Relaxed structures from a DFT study of Ag on In's site in InN (P63mc)

They can include metastable forms and reference structures, such as a clean host or a free molecule. Learned potentials proposed many of the starting structures, and made any amorphous part.

A periodic cell (1 Ag, 35 In and 36 N atoms, charge -2), relaxed in r2SCAN:
72
Lattice="10.6423 0 0 5.3212 9.2165 0 0 0 11.4437" pbc="T T T"
Ag 10.696 2.068 0.06
N 3.555 2.043 2.16
N 7.089 2.043 2.156
N 5.322 5.118 2.162
N 8.868 5.116 2.155
N 12.419 5.118 2.156
N 7.098 8.181 2.163
N 10.643 8.187 2.15
N 14.187 8.18 2.159
N 10.642 2.032 2.372
In 1.771 1.021 2.842
In 5.323 1.018 2.838
In 8.872 1.019 2.837
In 3.543 4.089 2.839
In 7.101 4.087 2.837
In 10.644 4.077 2.831
In 5.321 7.171 2.844
In 8.87 7.159 2.836
In 12.416 7.16 2.837
N 1.808 1.013 5.031
N 5.33 1.022 5.011
N 8.853 1.012 5.027
N 3.56 4.1 5.012
N 7.099 4.099 5.009
N 10.652 4.122 5.021
N 5.329 7.169 5.017
N 8.88 7.172 5.009
N 12.421 7.173 5.01
In 3.562 2.051 5.714
In 7.1 2.05 5.711
In 10.651 2.05 5.651
In 5.331 5.124 5.713
In 8.877 5.125 5.706
In 12.425 5.126 5.708
In 7.108 8.194 5.716
In 10.651 8.194 5.716
In 14.194 8.195 5.716
N 10.643 2.051 7.818
N 3.558 2.055 7.871
N 7.088 2.054 7.867
N 5.322 5.123 7.882
N 8.858 5.125 7.862
N 12.429 5.125 7.865
N 7.094 8.185 7.874
N 10.644 8.191 7.884
N 14.192 8.187 7.874
In 1.757 1.036 8.581
In 5.322 1.028 8.592
In 8.884 1.037 8.586
In 3.544 4.095 8.578
In 7.099 4.093 8.575
In 10.641 4.085 8.575
In 5.321 7.174 8.581
In 8.864 7.165 8.594
In 12.421 7.165 8.594
N 1.898 0.964 10.679
N 8.783 0.978 10.686
N 3.562 4.104 10.747
N 7.093 4.101 10.743
N 10.649 4.226 10.671
N 5.325 7.17 10.748
N 5.331 1.037 10.754
N 8.865 7.165 10.754
N 12.434 7.167 10.756
In 3.534 2.042 11.421
In 7.134 2.04 11.417
In 5.329 5.128 11.431
In 8.897 5.099 11.416
In 12.399 5.103 11.417
In 7.096 8.228 11.425
In 10.648 8.193 11.409
In 14.201 8.237 11.421

A periodic cell (1 Ag, 35 In and 36 N atoms, atomic moments summing to 1.6 μB), relaxed in r2SCAN with forces of up to 0.25 eV/Å left:
72
Lattice="10.6423 0 0 5.3212 9.2165 0 0 0 11.4437" pbc="T T T"
In 8.856 5.136 0.002
In 12.429 5.122 0
N 3.548 2.052 2.151
N 7.092 2.057 2.156
N 10.631 2.095 2.186
N 5.316 5.118 2.159
N 8.853 5.142 2.167
N 12.422 5.138 2.163
N 7.091 8.193 2.156
N 10.646 8.199 2.155
N 14.196 8.2 2.159
In 1.768 1.031 2.813
In 5.321 1.029 2.843
In 8.866 1.034 2.834
In 10.634 4.137 2.844
In 5.322 7.166 2.848
In 3.541 4.097 2.851
In 7.093 4.102 2.854
In 8.869 7.185 2.852
In 12.419 7.182 2.851
N 1.777 1.03 4.993
N 5.331 1.031 5.015
N 8.882 1.03 5.011
N 3.55 4.1 5.021
N 7.104 4.1 5.024
N 10.649 4.11 5.017
N 5.328 7.167 5.016
N 8.878 7.176 5.021
N 12.427 7.176 5.022
In 3.553 2.05 5.701
In 7.108 2.052 5.708
In 10.655 2.062 5.7
In 5.328 5.121 5.709
In 8.878 5.128 5.714
In 12.421 5.128 5.715
In 7.099 8.199 5.698
In 10.653 8.201 5.71
In 14.203 8.198 5.706
N 3.551 2.035 7.872
N 7.107 2.037 7.883
N 10.657 2.04 7.865
N 5.319 5.104 7.877
N 8.877 5.108 7.886
N 12.408 5.11 7.889
N 7.095 8.171 7.862
N 10.647 8.188 7.879
N 14.196 8.183 7.877
In 1.778 1 8.569
In 5.326 1.018 8.569
In 8.892 1.018 8.562
In 3.543 4.083 8.567
In 7.097 4.089 8.568
In 10.641 4.071 8.599
In 5.325 7.152 8.566
In 8.872 7.161 8.568
In 12.418 7.162 8.569
N 1.817 0.958 10.715
N 5.343 1.031 10.742
N 8.87 1.001 10.732
N 3.545 4.086 10.737
N 7.098 4.099 10.737
N 5.332 7.145 10.737
N 8.887 7.171 10.733
N 12.431 7.175 10.741
N 10.629 4.154 10.772
In 3.538 2.041 11.426
In 7.121 2.065 11.437
Ag 10.685 2.062 11.424
In 5.319 5.103 11.434
In 7.102 8.17 11.429
In 10.651 8.195 11.429
In 14.221 8.18 11.437

A periodic cell (1 Ag, 35 In and 36 N atoms, charge +2), relaxed in r2SCAN with forces of up to 1.40 eV/Å left:
72
Lattice="10.6423 0 0 5.3212 9.2165 0 0 0 11.4437" pbc="T T T"
N 11.167 1.941 1.166
N 3.581 2.024 2.082
N 7.116 2.05 2.105
N 5.334 5.106 2.121
N 8.865 5.1 2.098
N 12.453 5.085 2.12
N 7.12 8.179 2.062
N 10.681 8.168 2.112
N 14.24 8.173 2.117
N 10.731 1.954 2.273
In 5.352 1.002 2.799
In 3.583 4.063 2.829
In 7.095 4.09 2.826
In 5.366 7.143 2.821
In 12.456 7.145 2.803
In 8.892 7.155 2.78
In 8.63 0.866 2.946
In 2.126 0.813 3.006
In 10.648 4.407 2.952
N 8.893 7.165 4.949
N 5.341 1.009 4.965
N 8.892 1.01 5.031
N 3.582 4.067 4.988
N 7.115 4.088 4.979
N 10.665 4.088 5.032
N 5.364 7.155 4.981
N 12.447 7.154 4.963
N 1.819 1 5.066
In 3.604 2.048 5.743
In 10.679 2.03 5.706
In 7.09 2.059 5.699
In 5.345 5.109 5.693
In 8.855 5.132 5.7
In 12.484 5.12 5.697
In 7.125 8.144 5.737
In 14.229 8.142 5.697
In 10.673 8.175 5.678
N 7.09 2.036 7.84
N 8.862 5.12 7.84
N 12.464 5.111 7.836
N 14.216 8.139 7.836
N 10.668 8.166 7.842
N 3.549 2.015 7.894
N 10.677 2.022 7.879
N 5.334 5.098 7.859
N 7.113 8.185 7.884
In 5.337 0.988 8.547
In 8.853 0.97 8.466
In 7.106 4.077 8.544
In 10.668 4.128 8.467
In 1.793 0.993 8.644
In 3.568 4.072 8.555
In 5.344 7.141 8.555
In 12.437 7.147 8.556
In 8.896 7.16 8.556
N 8.697 0.892 10.608
N 10.655 4.35 10.603
N 5.295 0.998 10.711
N 3.562 4.026 10.73
N 7.098 4.084 10.712
N 12.462 7.147 10.72
N 5.388 7.18 10.729
N 8.866 7.217 10.718
Ag 10.145 2.346 10.909
In 3.483 1.954 11.336
In 7.131 8.341 11.315
In 7.059 2.036 11.367
In 5.34 5.111 11.4
In 12.459 5.108 11.382
In 8.84 5.173 11.362
In 10.684 8.166 11.378
In 14.234 8.163 11.38

A periodic cell (1 Ag, 35 In and 36 N atoms, charge -4), relaxed in r2SCAN with forces of up to 0.15 eV/Å left:
72
Lattice="10.6423 0 0 5.3212 9.2165 0 0 0 11.4437" pbc="T T T"
Ag 10.632 2.091 0.084
N 10.65 8.193 2.147
N 3.561 2.047 2.155
N 7.096 2.049 2.157
N 5.328 5.12 2.16
N 8.873 5.125 2.159
N 12.426 5.125 2.157
N 7.105 8.187 2.157
N 14.195 8.187 2.157
N 10.652 2.046 2.399
In 1.779 1.023 2.842
In 5.327 1.022 2.836
In 8.878 1.025 2.84
In 3.547 4.09 2.838
In 7.106 4.092 2.839
In 10.648 4.091 2.844
In 5.328 7.173 2.839
In 8.876 7.168 2.835
In 12.422 7.167 2.835
N 1.804 1.01 5.031
N 5.326 1.019 5.01
N 8.851 1.011 5.029
N 3.555 4.096 5.01
N 7.097 4.096 5.01
N 10.648 4.125 5.033
N 5.326 7.165 5.011
N 8.877 7.171 5.009
N 12.418 7.17 5.008
In 10.651 2.049 5.648
In 3.559 2.047 5.713
In 7.098 2.047 5.711
In 5.328 5.12 5.707
In 8.873 5.125 5.709
In 12.425 5.126 5.711
In 7.105 8.191 5.711
In 10.65 8.192 5.715
In 14.194 8.191 5.71
N 10.647 2.047 7.819
N 3.561 2.052 7.871
N 7.092 2.054 7.867
N 5.327 5.119 7.875
N 8.863 5.124 7.866
N 12.432 5.124 7.868
N 7.1 8.183 7.869
N 10.649 8.191 7.886
N 14.197 8.182 7.867
In 1.762 1.03 8.586
In 5.327 1.028 8.591
In 8.886 1.029 8.582
In 3.55 4.092 8.575
In 7.101 4.093 8.575
In 10.645 4.079 8.576
In 5.326 7.169 8.574
In 8.868 7.162 8.591
In 12.427 7.162 8.591
N 1.865 0.974 10.69
N 8.768 0.963 10.681
N 3.56 4.099 10.742
N 7.092 4.099 10.742
N 10.647 4.235 10.674
N 5.326 7.161 10.74
N 5.324 1.033 10.752
N 8.865 7.168 10.751
N 12.431 7.165 10.751
In 3.523 2.038 11.419
In 7.128 2.039 11.421
In 5.328 5.122 11.431
In 8.895 5.105 11.422
In 12.403 5.105 11.42
In 7.094 8.227 11.419
In 10.649 8.192 11.411
In 14.204 8.222 11.42

A periodic cell (1 Ag, 35 In and 36 N atoms, charge -1, atomic moments summing to 0.8 μB), relaxed in r2SCAN with forces of up to 0.22 eV/Å left:
72
Lattice="10.6423 0 0 5.3212 9.2165 0 0 0 11.4437" pbc="T T T"
Ag 10.666 2.052 0.006
N 3.555 2.04 2.154
N 7.103 2.046 2.158
N 5.317 5.113 2.163
N 8.867 5.121 2.163
N 12.417 5.123 2.156
N 7.101 8.18 2.162
N 10.648 8.192 2.157
N 14.193 8.192 2.157
N 10.655 2.042 2.282
In 1.772 1.017 2.848
In 5.328 1.024 2.842
In 3.538 4.086 2.843
In 7.099 4.094 2.847
In 10.642 4.083 2.841
In 5.323 7.167 2.845
In 8.874 7.165 2.845
In 12.421 7.167 2.841
In 8.887 1.028 2.85
N 1.802 1.014 5.029
N 5.333 1.027 5.015
N 8.866 1.019 5.032
N 3.554 4.097 5.015
N 7.099 4.099 5.018
N 10.651 4.118 5.024
N 5.328 7.167 5.016
N 8.881 7.172 5.015
N 12.426 7.172 5.014
In 3.559 2.049 5.712
In 7.104 2.052 5.711
In 10.659 2.054 5.664
In 5.325 5.121 5.707
In 8.876 5.125 5.708
In 12.424 5.125 5.71
In 7.106 8.191 5.708
In 10.654 8.195 5.708
In 14.199 8.194 5.711
N 10.651 2.057 7.833
N 3.552 2.047 7.879
N 7.094 2.051 7.88
N 5.316 5.116 7.877
N 8.856 5.125 7.869
N 12.42 5.124 7.876
N 7.093 8.183 7.871
N 10.645 8.193 7.88
N 14.192 8.191 7.879
In 8.893 1.039 8.549
In 1.759 1.025 8.57
In 5.322 1.026 8.576
In 3.542 4.093 8.574
In 7.093 4.1 8.573
In 10.635 4.093 8.574
In 5.323 7.165 8.571
In 8.866 7.168 8.578
In 12.419 7.167 8.577
N 1.827 0.962 10.704
N 5.344 1.034 10.748
N 8.857 1.015 10.698
N 3.542 4.093 10.744
N 7.09 4.109 10.743
N 10.62 4.172 10.702
N 5.33 7.157 10.74
N 8.882 7.176 10.742
N 12.437 7.182 10.747
In 3.53 2.038 11.426
In 7.128 2.067 11.433
In 5.313 5.117 11.436
In 8.877 5.125 11.431
In 12.396 5.11 11.426
In 7.102 8.191 11.433
In 10.652 8.195 11.428
In 14.222 8.209 11.432

A periodic cell (1 Ag, 35 In and 36 N atoms, charge +1, atomic moments summing to 2.3 μB), relaxed in r2SCAN with forces of up to 0.26 eV/Å left:
72
Lattice="10.6423 0 0 5.3212 9.2165 0 0 0 11.4437" pbc="T T T"
In 3.569 2.084 0.004
In 7.087 2.079 0.001
In 12.452 5.12 -0.001
N 10.648 2.038 2.161
N 3.557 2.052 2.16
N 7.092 2.052 2.158
N 5.327 5.12 2.16
N 8.868 5.121 2.157
N 12.426 5.119 2.157
N 7.101 8.184 2.156
N 10.647 8.191 2.158
N 14.194 8.183 2.157
In 1.801 1.008 2.835
In 8.847 1.008 2.838
In 10.645 4.115 2.835
In 5.324 1.019 2.855
In 3.556 4.098 2.859
In 7.096 4.098 2.857
In 5.326 7.166 2.854
In 8.876 7.168 2.854
In 12.415 7.166 2.852
N 1.781 1.027 5.003
N 5.329 1.027 5.023
N 8.879 1.026 5.006
N 3.558 4.1 5.026
N 7.107 4.099 5.025
N 10.652 4.095 5.004
N 5.333 7.173 5.022
N 8.877 7.17 5.023
N 12.427 7.169 5.021
In 10.652 2.049 5.697
In 3.555 2.052 5.707
In 7.106 2.051 5.707
In 5.333 5.125 5.708
In 8.88 5.122 5.708
In 12.425 5.121 5.707
In 7.104 8.197 5.708
In 10.652 8.196 5.709
In 14.2 8.193 5.706
N 3.542 2.044 7.883
N 7.097 2.044 7.884
N 10.638 2.042 7.863
N 5.324 5.118 7.876
N 8.874 5.115 7.885
N 12.413 5.114 7.883
N 7.096 8.197 7.885
N 10.644 8.19 7.878
N 14.19 8.191 7.88
In 1.761 1.031 8.558
In 5.32 1.02 8.56
In 8.874 1.024 8.555
In 3.552 4.097 8.562
In 7.093 4.096 8.565
In 10.643 4.079 8.555
In 5.322 7.164 8.562
In 8.872 7.168 8.563
In 12.414 7.166 8.56
N 1.796 1.032 10.748
N 5.324 1.028 10.736
N 8.848 1.016 10.742
N 3.566 4.107 10.732
N 7.101 4.104 10.735
N 10.657 4.113 10.735
N 5.33 7.171 10.733
N 8.881 7.174 10.734
N 12.42 7.169 10.735
Ag 10.637 2.044 11.429
In 5.334 5.13 11.436
In 8.86 5.127 11.44
In 7.095 8.176 11.441
In 10.649 8.197 11.436
In 14.208 8.172 11.442

A periodic cell (1 Ag, 69 In and 70 N atoms, atomic moments summing to 1.6 μB), relaxed in r2SCAN:
140
Lattice="10.6423 6.1444 -5.7219 3.5474 12.2887 5.7219 12.4161 -3.0722 5.7219" pbc="T T T"
N 8.872 5.119 -3.558
N 12.417 5.112 -3.568
N 10.622 8.225 -3.513
In 7.095 4.095 -2.87
In 10.646 4.093 -2.869
In 8.855 7.17 -2.884
In 12.412 7.167 -2.91
N 1.84 0.944 -0.742
N 7.097 4.095 -0.7
N 10.646 4.092 -0.699
N 14.193 4.094 -0.702
N 17.75 4.101 -0.699
N 8.867 7.166 -0.709
N 12.408 7.168 -0.728
N 15.958 7.166 -0.708
N 10.639 10.249 -0.702
N 14.186 10.237 -0.705
N 12.416 13.312 -0.7
In 3.535 2.034 -0.023
In 7.1 2.046 -0.011
In 10.65 2.045 -0.005
In 14.19 2.048 -0.005
In 5.319 5.113 -0.013
In 8.872 5.119 -0.013
In 12.417 5.123 -0.019
In 15.966 5.12 -0.013
In 19.522 5.14 -0.001
In 7.094 8.19 -0.013
In 10.64 8.196 -0.023
In 14.181 8.189 -0.023
In 17.727 8.194 -0.014
In 8.866 11.271 -0.01
In 12.415 11.264 -0.012
In 15.959 11.26 -0.014
In 14.193 14.326 -0.009
N 3.549 2.047 2.15
N 14.184 8.19 2.149
N 5.326 -1.028 2.157
N 7.097 2.046 2.16
N 10.649 2.042 2.166
N 14.18 2.04 2.168
N 17.737 2.047 2.162
N 1.775 5.128 2.166
N 5.319 5.116 2.158
N 8.87 5.117 2.157
N 12.415 5.121 2.153
N 15.957 5.116 2.157
N 19.5 5.126 2.162
N 7.096 8.185 2.155
N 10.642 8.192 2.15
N 17.73 8.192 2.157
N 21.267 8.214 2.169
N 8.868 11.264 2.16
N 12.415 11.264 2.159
N 15.961 11.264 2.156
N 19.506 11.273 2.16
N 10.645 14.336 2.164
N 14.19 14.334 2.161
N 17.737 14.335 2.158
In 5.319 1.021 2.842
In 3.544 4.092 2.846
In 7.095 4.095 2.847
In 5.321 7.164 2.846
In 8.871 7.166 2.847
In 12.413 7.167 2.848
In 15.956 7.166 2.843
In 23.046 7.2 2.845
In 7.095 10.235 2.847
In 10.642 10.239 2.848
In 14.188 10.237 2.844
In 17.735 10.241 2.845
In 15.964 13.312 2.848
In 17.74 16.383 2.847
In 8.871 1.024 2.851
In 12.414 1.002 2.873
In 15.961 1.021 2.85
In 10.644 4.093 2.851
In 14.183 4.091 2.85
In 17.73 4.095 2.851
In 19.505 7.173 2.853
In 21.281 10.257 2.855
In 8.867 13.312 2.852
In 12.418 13.311 2.854
In 19.511 13.319 2.853
N 10.616 -2.071 5.009
N 8.86 1.032 5.021
N 15.96 1.017 5.021
N 12.385 1.092 5.039
N 7.093 4.096 5.018
N 10.636 4.111 5.019
N 14.187 4.092 5.021
N 17.736 4.092 5.02
N 5.323 7.16 5.017
N 8.875 7.166 5.017
N 12.418 7.168 5.019
N 15.96 7.164 5.012
N 19.513 7.167 5.02
N 3.556 10.221 5.015
N 7.114 10.213 5.015
N 10.649 10.238 5.02
N 14.193 10.238 5.015
N 17.743 10.238 5.014
N 21.289 10.249 5.024
N 8.879 13.31 5.021
N 12.424 13.311 5.025
N 15.969 13.313 5.017
N 19.516 13.32 5.024
N 23.071 13.321 5.026
Ag 12.466 -1.019 5.702
In 14.191 2.041 5.723
In 10.618 2.066 5.725
In 8.864 5.124 5.711
In 12.414 5.12 5.712
In 15.963 5.117 5.708
In 7.099 8.179 5.709
In 10.644 8.191 5.713
In 14.191 8.192 5.708
In 17.735 8.188 5.701
In 5.334 11.24 5.701
In 8.87 11.259 5.705
In 12.421 11.262 5.711
In 15.969 11.264 5.699
In 19.512 11.269 5.709
In 23.064 11.268 5.717
In 21.293 14.341 5.714
In 24.862 14.326 5.721
N 12.417 5.127 7.884
N 15.964 5.117 7.878
N 10.645 8.194 7.885
N 14.195 8.195 7.88
N 17.738 8.176 7.863
N 12.428 11.262 7.886
N 15.979 11.262 7.864
N 19.515 11.265 7.875
In 14.19 4.102 8.574
In 12.422 7.175 8.575
In 15.968 7.165 8.567
In 10.65 10.243 8.573
In 14.217 10.247 8.564
In 17.745 10.223 8.569

A periodic cell (1 Ag, 69 In and 70 N atoms, charge +2), relaxed in r2SCAN with forces of up to 0.56 eV/Å left:
140
Lattice="10.6423 6.1444 -5.7219 3.5474 12.2887 5.7219 12.4161 -3.0722 5.7219" pbc="T T T"
N 11.133 8.057 -4.5
N 8.864 5.1 -3.577
N 12.433 5.122 -3.617
N 10.692 8.086 -3.417
In 7.064 4.046 -2.884
In 10.658 4.108 -2.878
In 8.547 7.009 -2.763
In 12.815 6.951 -2.656
N 7.094 4.104 -0.719
N 10.637 4.115 -0.717
N 14.158 4.114 -0.741
N 17.677 4.092 -0.71
N 8.854 7.172 -0.683
N 15.944 7.186 -0.729
N 14.187 10.239 -0.71
N 10.649 10.261 -0.677
N 12.439 13.328 -0.703
N 12.44 7.163 -0.609
In 3.474 1.955 -0.077
In 7.093 2.055 -0.025
In 10.631 2.055 -0.038
In 14.203 2.063 -0.04
In 5.307 5.091 -0.019
In 8.864 5.099 0.014
In 15.926 5.137 -0.032
In 19.441 5.125 -0.042
In 7.058 8.201 0.021
In 10.636 8.197 -0.017
In 17.725 8.208 -0.021
In 8.832 11.268 0.026
In 12.458 11.29 0.023
In 15.959 11.277 -0.009
In 14.217 14.373 -0.008
In 12.402 5.077 0.052
In 14.228 8.23 0.06
N 5.319 -1.019 2.149
N 3.578 2.041 2.109
N 7.128 2.073 2.14
N 10.631 2.076 2.125
N 14.225 2.084 2.124
N 5.31 5.116 2.147
N 15.935 5.15 2.139
N 19.458 5.144 2.141
N 10.642 8.198 2.136
N 17.731 8.203 2.148
N 21.243 8.215 2.146
N 19.479 11.278 2.145
N 10.637 14.313 2.142
N 17.73 14.308 2.149
N 17.74 2.049 2.155
N 1.804 5.145 2.152
N 8.862 5.137 2.165
N 12.407 5.121 2.194
N 7.089 8.196 2.172
N 14.19 8.207 2.204
N 8.869 11.256 2.174
N 12.423 11.268 2.173
N 15.949 11.269 2.157
N 14.195 14.357 2.159
In 5.4 1.03 2.82
In 8.888 1.029 2.835
In 15.958 1.021 2.839
In 12.432 1.092 2.77
In 17.657 4.093 2.842
In 10.649 10.238 2.85
In 17.718 10.249 2.848
In 21.24 10.304 2.85
In 12.422 13.321 2.84
In 17.765 16.332 2.811
In 3.558 4.084 2.85
In 7.092 4.111 2.85
In 10.625 4.104 2.867
In 14.187 4.111 2.869
In 5.324 7.159 2.855
In 8.871 7.183 2.853
In 12.408 7.176 2.856
In 15.969 7.181 2.867
In 19.48 7.184 2.869
In 7.093 10.24 2.864
In 14.195 10.255 2.889
In 8.868 13.302 2.853
In 15.955 13.306 2.86
In 19.511 13.314 2.85
In 23.049 7.568 2.974
N 10.44 -2.177 4.927
N 12.429 1.279 4.922
N 8.853 1.036 5.011
N 15.943 0.959 5.021
N 7.08 4.108 5.014
N 14.216 4.132 5.033
N 17.731 4.075 5.011
N 10.614 4.15 5.028
N 5.316 7.173 5.017
N 8.859 7.199 5.014
N 12.41 7.171 5.018
N 15.985 7.185 5.028
N 19.499 7.164 5.031
N 10.648 10.235 5.01
N 21.271 10.224 5.016
N 3.6 10.297 5.03
N 7.092 10.255 5.029
N 17.738 10.251 5.014
N 8.871 13.31 5.019
N 12.409 13.323 5.001
N 15.964 13.316 5.033
N 19.514 13.306 5.018
N 23.046 13.281 5.018
N 14.2 10.252 5.055
Ag 11.887 -0.716 5.201
In 5.364 11.403 5.642
In 10.607 2.106 5.686
In 14.222 2.078 5.693
In 12.415 5.125 5.708
In 15.982 5.146 5.716
In 8.839 5.156 5.699
In 7.081 8.203 5.702
In 10.643 8.194 5.715
In 14.188 8.184 5.691
In 17.736 8.223 5.731
In 23.051 11.244 5.696
In 8.883 11.258 5.699
In 12.408 11.278 5.692
In 15.981 11.269 5.736
In 19.499 11.266 5.721
In 21.285 14.334 5.698
In 24.828 14.3 5.687
N 12.412 5.104 7.884
N 15.996 5.147 7.884
N 10.642 8.19 7.883
N 14.19 8.158 7.855
N 17.75 8.227 7.905
N 12.393 11.28 7.856
N 15.981 11.266 7.934
N 19.502 11.255 7.898
In 14.148 10.208 8.492
In 14.23 4.161 8.571
In 12.412 7.164 8.57
In 15.977 7.194 8.572
In 10.639 10.237 8.566
In 17.749 10.249 8.682

A periodic cell (1 Ag, 69 In and 70 N atoms, charge +1, atomic moments summing to 2.3 μB), relaxed in r2SCAN:
140
Lattice="10.6423 6.1444 -5.7219 3.5474 12.2887 5.7219 12.4161 -3.0722 5.7219" pbc="T T T"
N 8.867 5.113 -3.562
N 12.416 5.112 -3.564
N 10.641 8.192 -3.536
In 7.089 4.092 -2.871
In 10.642 4.091 -2.867
In 8.845 7.155 -2.881
In 12.438 7.155 -2.886
N 1.802 1.008 -0.713
N 7.097 4.097 -0.703
N 10.644 4.093 -0.7
N 14.193 4.096 -0.703
N 17.742 4.097 -0.704
N 8.87 7.169 -0.713
N 12.413 7.168 -0.717
N 15.962 7.168 -0.705
N 10.64 10.237 -0.716
N 14.19 10.241 -0.701
N 12.414 13.312 -0.704
In 7.094 2.049 -0.014
In 10.641 2.045 -0.014
In 14.189 2.047 -0.015
In 3.558 2.069 -0.003
In 5.33 5.126 -0.011
In 8.872 5.119 -0.013
In 12.417 5.119 -0.016
In 15.963 5.123 -0.011
In 19.498 5.14 -0.001
In 7.095 8.196 -0.014
In 10.642 8.192 -0.014
In 14.188 8.192 -0.017
In 17.73 8.196 -0.012
In 8.868 11.267 -0.016
In 12.415 11.263 -0.016
In 15.964 11.266 -0.013
In 14.189 14.329 -0.012
N 5.322 -1.025 2.158
N 7.094 2.049 2.155
N 10.643 2.045 2.16
N 14.186 2.045 2.159
N 17.737 2.049 2.157
N 3.553 2.052 2.158
N 1.779 5.124 2.158
N 5.321 5.122 2.158
N 8.868 5.121 2.157
N 12.414 5.122 2.154
N 15.96 5.119 2.159
N 19.505 5.124 2.16
N 7.095 8.194 2.156
N 10.641 8.193 2.153
N 14.186 8.19 2.152
N 17.734 8.191 2.157
N 21.278 8.197 2.158
N 8.868 11.264 2.154
N 12.411 11.264 2.153
N 15.961 11.264 2.158
N 19.509 11.266 2.156
N 10.638 14.335 2.159
N 14.186 14.336 2.157
N 17.736 14.336 2.155
In 5.326 1.022 2.849
In 8.865 1.025 2.843
In 12.415 1.012 2.828
In 15.964 1.026 2.843
In 7.094 4.097 2.846
In 10.642 4.096 2.844
In 14.185 4.096 2.843
In 5.32 7.17 2.846
In 8.868 7.169 2.848
In 12.414 7.168 2.847
In 15.959 7.168 2.846
In 23.057 7.194 2.837
In 7.093 10.243 2.843
In 10.64 10.24 2.847
In 14.185 10.239 2.84
In 17.736 10.24 2.843
In 21.283 10.248 2.849
In 8.864 13.311 2.844
In 12.413 13.311 2.847
In 15.961 13.314 2.844
In 19.51 13.313 2.847
In 17.742 16.381 2.849
In 3.551 4.099 2.855
In 17.73 4.095 2.85
In 19.505 7.172 2.854
N 10.61 -2.067 5.007
N 8.863 1.027 5.014
N 15.971 1.029 5.014
N 12.416 1.061 5.007
N 7.094 4.096 5.016
N 10.644 4.093 5.016
N 14.185 4.09 5.016
N 17.738 4.099 5.019
N 5.321 7.168 5.016
N 8.868 7.169 5.018
N 12.413 7.166 5.018
N 15.96 7.166 5.017
N 19.509 7.171 5.022
N 3.547 10.234 5.014
N 7.092 10.245 5.015
N 10.638 10.24 5.018
N 14.184 10.238 5.011
N 17.738 10.24 5.014
N 21.285 10.245 5.019
N 8.86 13.312 5.016
N 12.412 13.311 5.018
N 15.963 13.316 5.014
N 19.512 13.314 5.019
N 23.061 13.318 5.019
Ag 12.413 -1.025 5.708
In 10.619 2.05 5.718
In 14.213 2.049 5.72
In 8.865 5.12 5.709
In 12.415 5.121 5.71
In 15.963 5.12 5.707
In 7.092 8.191 5.708
In 10.641 8.193 5.711
In 14.187 8.192 5.704
In 17.733 8.194 5.707
In 5.31 11.244 5.718
In 8.867 11.265 5.71
In 12.413 11.263 5.704
In 15.96 11.264 5.684
In 19.509 11.266 5.706
In 23.06 11.264 5.712
In 21.285 14.338 5.71
In 24.843 14.317 5.72
N 12.415 5.123 7.88
N 15.962 5.121 7.876
N 10.641 8.193 7.881
N 14.189 8.196 7.88
N 17.734 8.196 7.881
N 12.417 11.264 7.88
N 15.961 11.265 7.856
N 19.505 11.265 7.881
In 14.198 10.246 8.549
In 17.725 10.247 8.55
In 14.189 4.103 8.571
In 12.415 7.172 8.568
In 15.961 7.167 8.565
In 10.643 10.24 8.568

The host's own cell (InN), relaxed in HSE06 with the lattice held:
{"group": "P6_3mc", "cell": {"a": 3.547, "c": 5.722}, "sites": [["In", "2b", "1/3", "2/3", 0.9978], ["N", "2b", "1/3", "2/3", 0.3772]]}

A periodic cell (1 Ag, 35 In and 36 N atoms, charge +2), relaxed in HSE06 with forces of up to 0.25 eV/Å left:
72
Lattice="10.6423 0 0 5.3212 9.2165 0 0 0 11.4437" pbc="T T T"
N 11.157 1.914 1.154
N 3.576 2.027 2.091
N 7.114 2.049 2.106
N 5.34 5.106 2.128
N 8.87 5.104 2.108
N 12.463 5.097 2.12
N 7.123 8.184 2.073
N 10.676 8.168 2.125
N 14.239 8.171 2.124
N 10.723 1.93 2.191
In 5.354 1.01 2.794
In 3.588 4.069 2.83
In 7.1 4.088 2.828
In 5.366 7.143 2.823
In 8.886 7.152 2.792
In 12.459 7.151 2.802
In 2.2 0.775 3.047
In 8.565 0.83 2.972
In 10.661 4.498 2.976
N 5.334 1.012 4.962
N 8.882 1.006 5.033
N 3.581 4.069 4.988
N 7.114 4.083 4.98
N 10.666 4.099 5.028
N 5.364 7.154 4.981
N 8.885 7.167 4.96
N 12.444 7.155 4.962
N 1.819 0.998 5.074
In 10.669 2.037 5.7
In 7.082 2.058 5.706
In 5.345 5.108 5.691
In 8.849 5.129 5.702
In 12.489 5.124 5.704
In 14.228 8.134 5.698
In 10.669 8.179 5.671
In 3.605 2.056 5.756
In 7.116 8.14 5.757
N 7.08 2.038 7.843
N 8.857 5.128 7.837
N 12.468 5.118 7.837
N 14.216 8.137 7.832
N 10.666 8.17 7.834
N 3.552 2.024 7.899
N 10.661 2.035 7.862
N 5.338 5.101 7.857
N 7.109 8.187 7.899
In 8.838 0.966 8.469
In 7.108 4.081 8.547
In 10.665 4.149 8.472
In 1.782 1.009 8.605
In 5.333 0.988 8.554
In 3.571 4.082 8.559
In 5.337 7.141 8.561
In 8.899 7.163 8.555
In 12.435 7.154 8.55
N 8.71 0.872 10.611
N 10.675 4.347 10.608
N 5.302 0.993 10.72
N 3.567 4.034 10.733
N 7.106 4.08 10.717
N 5.382 7.168 10.734
N 8.876 7.201 10.718
N 12.457 7.152 10.718
Ag 10.123 2.36 10.801
In 3.503 1.964 11.338
In 7.137 8.285 11.321
In 7.079 2.023 11.357
In 5.347 5.099 11.402
In 12.458 5.114 11.371
In 8.861 5.156 11.363
In 10.679 8.163 11.383
In 14.227 8.158 11.378
